Formula	Symmetry	Case	Theory	Remark	Highest Γ-point phonon frequency [cm⁻¹]	measured
NiAs-type NbS	P6$_{3}$/mmc, #194	+1.5% isotropic strain within the (10$\bar{1}$0) plane	HISS	without LO-TO splitting	382	-
cubic perovskite TaLiO$_{3}$	-	-	DFT-PBEsol	without LO-TO splitting	604	-
rhombohedral BiCa$_{2}$Br	R$\bar{3}$m, #166	under uniaxial strain of +2% in the [0001] direction, other dimensions fixed	DFT (LDA)	without LO-TO splitting	210	-
monoclinic AgYSr$_{2}$Se$_{4}$	P2/m, #10	-	DFT-PBEsol	without LO-TO splitting	195	-
CsCaAs	P4/nmm	-	DFT-r2SCAN	without LO-TO splitting	219	-
rhombohedral Zr$_{4}$CN$_{3}$	R$\bar{3}$m, #166	-	DFT-PBEsol	without LO-TO splitting	602	-
orthorhombic ordered BiSBr$_{0.5}$I$_{0.5}$	Pmm2, #25	in the unit cell of Lu$_{2}$S$_{2}$BrI	rVV10	without LO-TO splitting	286	-
cubic AuCaSrSb	F$\bar{4}$3m, #216	uniaxially strained by -0.75% along [100]	DFT-PBEsol	without LO-TO splitting	156	-
orthorhombic Nb$_{4}$CN	Cmmm, #65	in the unit cell of Hf$_{4}$CN	DFT-HSE06	without LO-TO splitting	514	-
CuAl2-type FeGe$_{2}$	-	+0.8% isotropic strain within the (110) plane	DFT-r2SCAN	without LO-TO splitting	293	-
orthorhombic Al$_{3}$Pt$_{2}$Ir	Cmmm, #65	-	DFT-PBEsol	without LO-TO splitting	321	-
tetragonal Pt$_{4}$Ta$_{3}$	I4/mmm, #139	-	DFT-r2SCAN	without LO-TO splitting	187	-
Pb2HfOS3	Immm	-	AM05	without LO-TO splitting	512	-
W2IrRu	Cmmm	-	DFT-r2SCAN	without LO-TO splitting	208	-
rhombohedral ordered In$_{0.6}$Al$_{0.4}$As$_{0.2}$Sb$_{0.8}$	R3m, #160	-	BEEF-vdW	without LO-TO splitting	334	-
Sr2Bi2O7	Imma	-1.6% uniaxial strain along [001]	DFT-HSE06	without LO-TO splitting	713	-
HfS2	Pca21	-	DFT-r2SCAN	without LO-TO splitting	385	HfS2 (1T, P-3m1): highest zone-centre phonon = 337.4 cm⁻¹ (single crystal, 300 K, Raman scattering)
tetragonal SnIn$_{2}$AgAu$_{2}$	P$\bar{4}$m2, #115	-2.25% isotropic strain within the (001) plane	PET-OMAD-S (machine-learned potential)	without LO-TO splitting	158	-
orthorhombic Ag$_{2}$Pt$_{5}$Pd	Immm, #71	uniaxially strained by +0.8% along [001]	PET-OMat-S (machine-learned potential)	without LO-TO splitting	207	-
MgZn3S3Te	Pmn21	-	r2SCAN+D4	without LO-TO splitting	356	-
rhombohedral AlV$_{2}$C	R3m, #160	-	PET-OMat-S (machine-learned potential)	without LO-TO splitting	698	-
Mg2CoSn	P63/mmc	-	DFT-HSE06	without LO-TO splitting	295	-
zircon VLuO$_{4}$	-	+0.8% isotropic strain within the (001) plane	DFT-PBEsol	without LO-TO splitting	897	unstrained VLuO4 (I41/amd): highest zone-centre phonon = 900 cm⁻¹ (single crystal, polarized micro-Raman spectroscopy)
cubic GaCuPdIr	F$\bar{4}$3m, #216	+1% isotropic strain within the (001) plane	DFT-HSE06	without LO-TO splitting	213	-